At the r²SCAN level, Ta2NiRhBe2 (Cmcm) shows an incompressibility of 216 GPa. At the r²SCAN level, hexagonal Ti2NbSi6 (P6222, No. 180) shows an incompressibility of 162 GPa. According to r2SCAN+rVV10, orthorhombic CsDyMgSe3 (Cmcm, No. 63) has an incompressibility of 27 GPa. At the r2SCAN+rVV10 level, orthorhombic Li8HgCd3S8 (Cmm2, No. 35) shows an incompressibility of 50 GPa. According to r2SCAN+U, triclinic Ca7BeMn8Te8O48 (P1, No. 1) has an incompressibility of 104 GPa. According to r2SCAN+rVV10, fcc Ag has an incompressibility of 113 GPa. Experiment gives it a bulk modulus of 105 GPa (adiabatic). According to r2SCAN+U, CuTa16Mo7O48 (P1) has an incompressibility of 172 GPa. According to r²SCAN, tetragonal SmPS4 (I41/acd, No. 142) has an incompressibility of 42 GPa. According to r2SCAN+rVV10, orthorhombic KGaOS (Cmcm, No. 63) has an incompressibility of 44 GPa. At the r²SCAN level, rhombohedral Pb3Ge2Se6 (R-3c, No. 167) shows an incompressibility of 25 GPa. At the r2SCAN+U level, triclinic Mg4Fe7In(SO4)8F8 (P-1, No. 2) shows an incompressibility of 66 GPa. At the r²SCAN level, triclinic GdAg24InAl6F48 (P1, No. 1) shows an incompressibility of 58 GPa. At the r2SCAN+U level, tetragonal Ti5IrO12 (I41md, No. 109) shows an incompressibility of 240 GPa. According to r²SCAN, monoclinic Ti7Ta2Sn2C6As2 (P2/m, No. 10) has an incompressibility of 174 GPa. According to r2SCAN+rVV10, hexagonal RbK2Rh9In3Sn8 (P-6m2, No. 187) has an incompressibility of 37 GPa. At the r2SCAN+rVV10 level, orthorhombic La2BiTaO7 (Cmcm, No. 63) shows an incompressibility of 151 GPa. At the r²SCAN level, triclinic BePdCl6 (P1, No. 1) shows an incompressibility of 7 GPa. According to r²SCAN, cubic Li4(BH4)(NH2)3 (I213, No. 199) has an incompressibility of 24 GPa. According to r²SCAN, Ca3YbLu2Nb2O12 (P1) has an incompressibility of 160 GPa. According to r2SCAN+rVV10, orthorhombic BeSiP2 (Pna21, No. 33) has an incompressibility of 101 GPa. According to r²SCAN, orthorhombic CoTeS (Pca21, No. 29) has an incompressibility of 80 GPa. According to r²SCAN, orthorhombic ScNi4As2 (Cmmm, No. 65) has an incompressibility of 142 GPa. According to r²SCAN, CaTi4Sn3O12 (Pmmn) has an incompressibility of 70 GPa. At the r²SCAN level, Fe2AlB2 MAB phase shows an incompressibility of 231 GPa. Experimentally, Fe2AlB2 (Cmmm) has a bulk modulus of 162.4 GPa (298 K, mechanical resonance).